{"formula": "Hf3N4", "sg": "P63/m", "expt.": "Hf3N4 (I-43d): volume 10.75 Å³/atom (diffraction)", "xc": "DFT-r2SCAN", "V/N [Å3/atom]": 14.5}
{"formula": "Hf2MgN3", "sg": "C2/m", "xc": "DFT-r2SCAN", "modulus of elasticity in shear [GPa]": 170, "Young's modulus of elasticity [GPa]": 410}